Computed values

crystal, symmetry, theory, cell volume per atom [Å^3/atom], expt.
La(SeH)2Cl, No. 11, DFT-r2SCAN, 21.6, -
Na2BaAl4Si4O16, No. 45, DFT-r2SCAN, 13.2, volume = 13.29 Å³/atom (diffraction)
thallium cadmium bromide Tl3CdBr6, No. 14, r2SCAN+rVV10, 31.8, -
Pd-Pt-Cu compound Pd3Pt4Cu, No. 12, DFT-r2SCAN, 14.7, -
lanthanum magnesium gallium germanide LaMgGaGe2, No. 156, DFT-r2SCAN, 23.6, -
gamma-ZrNiH3, -, DFT-r2SCAN, 7.9, -
Ti4Zn5Ga, C2/m, DFT-r2SCAN, 15.2, -
TiP2O7, P21/c, DFT-r2SCAN, 12.9, -
CaLa2ScTe4, P2/m, r2SCAN+rVV10, 30.8, -
Sc3Pt3Zn2, P63/mcm, DFT-r2SCAN, 17.9, -
francium thallium telluride FrTlTe2, No. 140, r2SCAN+rVV10, 41.0, -
YTi5, P-62m, DFT-r2SCAN, 19.7, -
V2Rh3Pt4, C2/m, DFT-r2SCAN, 14.2, -
Cr-Co-Ru compound Cr2CoRu, No. 47, DFT-r2SCAN, 12.8, -
Ag5Br2F5, No. 2, DFT-r2SCAN, 17.6, -
bismuth manganese indium selenide BiMnIn2Se6, No. 15, r2SCAN+rVV10, 27.1, -
Ti-Ni-Au compound Ti3Ni2Au3, No. 189, DFT-r2SCAN, 15.2, -
Hf-Zr-Co-Ni compound HfZrCoNi, No. 38, DFT-r2SCAN, 16.1, -
Sc-Co-Pt compound Sc4CoPt3, No. 47, DFT-r2SCAN, 17.3, -
LiPuO2(AsO4), No. 2, DFT-r2SCAN, 14.2, -
FeWO3F2, No. 63, r2SCAN+U, 13.0, -
Ba-Pd-Sn compound Ba2Pd5Sn4, No. 69, DFT-r2SCAN, 24.6, -
potassium zinc titanium selenide KZnTiSe3, No. 11, r2SCAN+rVV10, 24.5, -
neptunium technetium silicide Np2Tc3Si4, No. 14, DFT-r2SCAN, 16.8, -